DFT results

When sodium permanganate in P3121 is calculated with PBE, the magnetic moment per atom is 0.00 Bohr magnetons per atom. When K2Mn4S5 in C2/m is calculated with r2SCAN, the magnetic moment per atom is 0.00 Bohr magnetons per atom. We ran r2SCAN on FeRhPtCu in F-43m and found that its magnetic moment per atom is 1.11 Bohr magnetons per atom. We ran r2SCAN on calcium peroxide in P2/c and found that its magnetic moment per atom is 0.00 Bohr magnetons per atom. When ZrOs2IrBe2 in Cmmm is calculated with r2SCAN, the magnetic moment per atom is 0.00 Bohr magnetons per atom. When NaPS3 in P21/m is calculated with r2SCAN, the magnetic moment per atom is 0.00 Bohr magnetons per atom. When potassium thioantimonate in Cmc21 is calculated with PBE, the magnetic moment per atom is 0.00 Bohr magnetons per atom. When Tl2AgVCl6 in C2/m is calculated with r²SCAN+U, the magnetic moment per atom is 0.00 Bohr magnetons per atom. We ran r2SCAN on Sr2Mn3Sb2O2 in I4/mmm and found that its magnetic moment per atom is 0.00 Bohr magnetons per atom. We ran r²SCAN+rVV10 on LiBaAs in P-6m2 and found that its magnetic moment per atom is 0.00 Bohr magnetons per atom. We ran r2SCAN on CrH2 in I4/mmm and found that its magnetic moment per atom is 0.00 Bohr magnetons per atom. When SrScCl5 in P-1 is calculated with r2SCAN, the magnetic moment per atom is 0.00 Bohr magnetons per atom. We ran r²SCAN+D4 on monoclinic germanium arsenide and found that its magnetic moment per atom is 0.00 Bohr magnetons per atom. When HfTa2O4N2 in C2/c is calculated with PBE, the magnetic moment per atom is 0.00 Bohr magnetons per atom. When SiS2OF6 in P1 is calculated with r²SCAN+D4, the magnetic moment per atom is 0.00 Bohr magnetons per atom. In experiments on Fe2CoSi (F-43m), the saturation moment per atom is 1.3 μB (polycrystal, 1.8 K, SQUID magnetometry). We ran r2SCAN on Fe2CoSi in P4/nmm and found that its magnetic moment per atom is 1.43 Bohr magnetons per atom. We ran r2SCAN on Ti2MnFe in Fm-3m (remark: the magnetic order is undecided) and found that its magnetic moment per atom is 0.48 Bohr magnetons per atom. We ran r2SCAN on BaSrGa4H4 in P-3m1 and found that its magnetic moment per atom is 0.00 Bohr magnetons per atom. We ran r²SCAN+rVV10 on TaS4 in P2/m and found that its magnetic moment per atom is 0.00 Bohr magnetons per atom. When Cu2ZnCl4 in I-4 is calculated with r2SCAN, the magnetic moment per atom is 0.00 Bohr magnetons per atom. When Li5Mn2SbP2 in I4/mmm is calculated with r²SCAN+rVV10, the magnetic moment per atom is 0.00 Bohr magnetons per atom. We ran r2SCAN on K6BeSi8 in Pa-3 and found that its magnetic moment per atom is 0.00 Bohr magnetons per atom. When NaMnVO4 in Pnma is calculated with r²SCAN+U+rVV10, the magnetic moment per atom is 0.00 Bohr magnetons per atom. We ran PBE on Mn2Fe2Co5Sn in R-3m and found that its magnetic moment per atom is 1.90 Bohr magnetons per atom. When ScTaIr4Pt2 in P4/mmm is calculated with PBE, the magnetic moment per atom is 0.00 Bohr magnetons per atom. When Sr4CuO5 in Cmcm is calculated with r2SCAN, the magnetic moment per atom is 0.00 Bohr magnetons per atom. When CuScW2O8 in P1 is calculated with r2SCAN, the magnetic moment per atom is 0.00 Bohr magnetons per atom. We ran r2SCAN on Ca3O(CN2)2 in P-3m1 and found that its magnetic moment per atom is 0.00 Bohr magnetons per atom. We ran r2SCAN on K2BaBr6 in P4/mmm and found that its magnetic moment per atom is 0.00 Bohr magnetons per atom. When Rb2NiO2 in I4/mmm is calculated with PBE, the magnetic moment per atom is 0.00 Bohr magnetons per atom. When Ga2HfO5 in Cmcm is calculated with r2SCAN, the magnetic moment per atom is 0.00 Bohr magnetons per atom. When Ca18B7N7F36 in P3 is calculated with r2SCAN, the magnetic moment per atom is 0.00 Bohr magnetons per atom.